Simulation summary

* rock-salt BaS, ε_biax = -1.5% in the (111) plane: PBE0 theoretical minimum direct energy gap 3.982 eV; vs experiment: unstrained BaS (NaCl type, Fm-3m): smallest direct gap 3.94 eV (single crystal, 2 K, direct gap at X point)
* As1 Ga1, under an applied pressure of 0.5 GPa: DFT-PBEsol (remark: without LO-TO splitting) highest optical phonon frequency at Γ 265 cm⁻¹; vs experiment: As1 Ga1 (F-43m) at ambient pressure: highest zone-centre phonon 269.1 cm⁻¹ (polycrystal, 295 K, micro-Raman)
* As1 B2 N1 in P-4m2, ε_biax = -1% in the (100) plane: DFT-HSE06 theoretical energy band gap 0.6 eV
* HfCd3 in I4/mmm: DFT-PBEsol bulk resistivity at room temperature 35 micro-ohm cm
* Ga1 P1: DFT-PBEsol theoretical minimum direct energy gap 1.787 eV; vs experiment: smallest direct gap 2.8 eV (zincblende, 0 K)
* In1 Na1 Se2 in R-3m, ε_biax = +2.4% in the (0001) plane: DFT-PBEsol volume per atom 24 A^3/atom; vs experiment: unstrained In1 Na1 Se2 (R-3m): volume 23.79 Å³/atom (diffraction)
* TiAg3 in P4/mmm: DFT-PBEsol bulk resistivity at room temperature 20 micro-ohm cm
* Al1 B1 P2 in P3m1, ε_biax = +1% in the (11-20) plane: DFT-PBE directional harmonic mean hole mass ⟨1/mh*⟩⁻¹ 0.406 m_0, strain energy per atom 2.562 meV atom⁻¹, half-trace of the in-plane stress tensor (compression negative) 2.556 GPa